Computed values

crystal; symmetry; case; lab value; method; remark; result
CsYZnSe3; Cmcm, no. 63; N at the Se position (4-fold site), 1 in 18; undoped CsYZnSe3 (orthorhombic, Cmcm): optical gap 2.41 eV ((010) face); r²SCAN+D3(BJ)-ATM; doubtful: the moment doesn't fit the electron count, so bands are partly filled on this k-mesh; "calculated maximum gap around the Fermi energy 2.576 eV; calculated HOMO-LUMO energy gap ΔE_HL 0.000 eV"
KBaHgSb; F-43m, no. 216; -; -; TASK; -; "calculated maximum gap around the Fermi energy 1.692 eV; calculated HOMO-LUMO energy gap ΔE_HL 1.692 eV"
AgAlS2; P3m1, no. 156; C at the S position (4-fold site), 1 in 18; undoped AgAlS2 (I-42d): band gap 3.13 eV (single crystal, room-temperature gap); DD-r²SCANH; -; "calculated maximum gap around the Fermi energy 1.142 eV; calculated HOMO-LUMO energy gap ΔE_HL 0.000 eV; total magnetic moment per cell 2 μ_B; maximum spin magnetic moment on a single atom 0.534 μ_B"
YScO3; R3, no. 146; neutral O vacancy defect (site 1 of 2), 30-atom cell; YScO3 (amorphous): band gap 6.0 eV (film); r²SCANh; -; "calculated maximum gap around the Fermi energy 3.347 eV; calculated HOMO-LUMO energy gap ΔE_HL 1.626 eV"